Calculated properties

In the lab, CuGaSe2 (I-42d) shows a = 5.618, c = 11.01 Å (chalcopyrite, 298 K).
Q: What does LAK give for chalcopyrite CuGaSe₂?
A: The cell length a is 5.717 Å and the cell parameter along the c axis is 11.252 Å.

As measured, LuIr2 (Fd-3m) has a = 7.453 Å (diffraction).
Task: estimate the PBE result for LuIr2 (Fd-3m).
Answer: cell length a 7.520 Å